Computed values

cubic K₂SnCl₆ by DFT (LDA) (remark: doubtful) -> hole mass (harmonic mean over directions) 1.144 m_e
Sc₂In₃AlN₆ (scandium indium aluminum nitride) (Fmmm), +2.25% [010]/[001] shear strain by SevenNet-l3i5 (machine-learned potential) -> energy relative to the unstrained cell 1.872 meV/atom, shear stress 2.238 GPa
rock-salt TiC (Fm-3m) by PW91 -> volume 10 Å³/atom; vs observed: volume 10.13 Å³/atom (diffraction)
CsTlCl₃ (cesium thallium chloride) (Fm3̄m) by vdW-DF2 -> computed band gap 0.6 eV; vs observed: CsTlCl3 (perovskite): optical gap 2.5 eV (approximate)
rock-salt PbTe (Fm-3m) by B3LYP -> computed band gap 1.6 eV; vs observed: band gap 0.29 eV (bulk)
ordered In₀.₅Al₀.₅GaS₃ (Cm), uniaxial strain ε = -0.75% along [010] by DFT (PBEsol) -> longest distance from Al to its first shell of neighbours 2.564 Å, mean transverse strain 0.218 %
Li8PbO6 (R-3) by DFT (PBE) -> density 4.167 g/cm³, mean distance to the nearest neighbour 1.947 Å, lattice constant a 5.591 Å, lattice constant c 15.84 Å, mean distance from the Pb site to its 6 nearest neighbours 2.226 Å; vs observed: a = 5.543, c = 15.63 Å (diffraction)
Ru₃Cu₃Al₂ intermetallic (R3̄m), constrained to the Ag₃Cu₃Al₂ lattice by DFT (PBE) -> density of states within about 0.2 eV of the Fermi level 0.886 states/eV per atom
hexagonal NiSe by DFT (LDA) -> density of states within about 0.2 eV of the Fermi level 0.607 states/eV per atom, mean Fermi velocity 4.281 10⁵ m/s
YAlO₃ (yttrium aluminum oxide) (Imma) by SevenNet-0 (machine-learned potential) -> shear modulus (Hill average) 86.57 GPa, Young's modulus (Hill average) 224.2 GPa
MgNiFe₄O₈ (magnesium nickel iron oxide) (R3m) by LDA+U -> net moment 1.6 μB/atom; vs observed: MgNiFe4O8 (alloy, Fd-3m): saturation moment per atom 0.2132 μB (nanostructure, 5 K, SQUID saturation magnetization)
3C-AlN, (111)-plane biaxial strain: -1% by PW91 -> lowest optical phonon at the zone centre (negative if imaginary) 647.9 cm⁻¹, mean electronic relative permittivity 4.554, long-wavelength refractive index (mean over directions) 2.134, birefringence (extraordinary less ordinary index) 0.011; vs observed: unstrained AlN (P63mc): refractive index 2.15 (infrared); unstrained AlN (zinc blende, F-43m): electronic permittivity 4.2
CaTiO₃ (calcium titanium oxide) (P4mm) by DFT (PBE) -> density 3.542 g/cm³, mean distance to the nearest neighbour 1.962 Å, lattice constant a 3.770 Å, lattice constant c 4.483 Å, mean distance from the Ca site to its 12 nearest neighbours 2.811 Å; vs observed: CaTiO3 (perovskite, Pnma): density 4.01 g/cm³ (from specific gravity)
Ge4SSeTe2 (Pm), -1.5% biaxial strain in the (010) plane, other dimensions held by hybrid DFT (HSE06) -> computed band gap 0.3 eV
K₆BiAs (potassium bismuth arsenide) (P4/mmm) by MACE-MPA-0 (machine-learned potential) -> bulk modulus 13 GPa
InSnO₃Br (Pmmm), (001)-plane biaxial strain: +1.6% by MACE-MPA-0 (machine-learned potential) -> volume 17 Å³/atom
ordered Cd₀.₅Hg₀.₅Se₀.₂₅S₀.₂₅Te₀.₅ (Pmm2), -2.25% (010) biaxial strain, out-of-plane dimension fixed by DFT (PBEsol) -> computed band gap 0.0 eV
ordered LiTa₀.₅Nb₀.₅O₃ (R3̄), uniaxial strain ε = +0.8% along [11̄00] by HSE06@PBE -> computed band gap 4.7 eV
MgSnO2 (P4mm) by rev-vdW-DF2 -> energy of formation -1.9 eV/atom
ordered Mg₀.₅Zn₀.₅O (P3m1) by GW (G₀W₀@LDA) -> computed band gap 3.7 eV; vs observed: Mg0.5Zn0.5O (alloy): band gap 4.5 eV (film, metastable solid solution)
Heusler TiCo₂Sn, under an applied pressure of 3 GPa by LAK -> mean Fermi velocity 4.530 10⁵ m/s, largest spin moment on one atom 1.377 μB; vs observed: TiCo2Sn (Fm-3m) at ambient pressure: ordered moment 1.03 μB (for Co, Moment per Co)
rock-salt TmN, +1.2% [001]/[110] shear strain by DFT (PBE) -> density of states within about 0.2 eV of the Fermi level 3.506 states/eV per atom, mean Fermi velocity 0.724 10⁵ m/s, spin polarisation near the Fermi level -92.94 %, largest spin moment on one atom 1.715 μB, energy relative to the unstrained cell 0.744 meV/atom, shear stress 1.341 GPa
Hg₃S₂Se (I4̄m2) by HSE06+D3(BJ) -> computed band gap 0.2 eV
BaAg₂Al intermetallic (R3̄m) by DFT (PBE) -> volume 27 Å³/atom
ordered WS₁.₅Se₀.₅ (P6̄m2), 15% unlike-species pairs, P6̄m2 ordering by PBE+D3(BJ) -> energy of formation -0.8 eV/atom
TlBi₂ intermetallic (P6/mmm) by DFT (LDA) -> elastic constant C13 20.84 GPa, elastic constant C33 98.07 GPa, elastic constant C44 11.48 GPa, Poisson's ratio (Hill average) 0.385, longitudinal speed of sound in a polycrystal 2.428 km/s, transverse speed of sound in a polycrystal 1.050 km/s
AgGaSn₂O₆ (silver gallium tin oxide) (R3) by SevenNet-0 (machine-learned potential) -> lowest optical phonon at the zone centre (negative if imaginary) 61.48 cm⁻¹
ordered Ge₀.₂₅Si₀.₇₅ (Fmm2) by hybrid DFT (HSE06) -> computed band gap 0.7 eV
Ba₄V₃O₁₀ (barium vanadium oxide) (Fmm2) by PBE+U -> net moment 0.2 μB/atom
ordered ZnS₀.₅Se₀.₂₅Te₀.₂₅ (Pmm2) by DFT (PBEsol) -> energy of formation -0.6 eV/atom
RuO4 (C2/c) by PET-OMAD-S+D3(BJ) (machine-learned potential) -> volume 15 Å³/atom
Ti₂Si₃C₅ (R3m), uniaxial [11̄00] strain of +1.6%, laterally clamped by SevenNet-l3i5+D3(BJ) (machine-learned potential) -> energy relative to the unstrained cell 2.523 meV/atom, uniaxial stress, positive in tension 4.500 GPa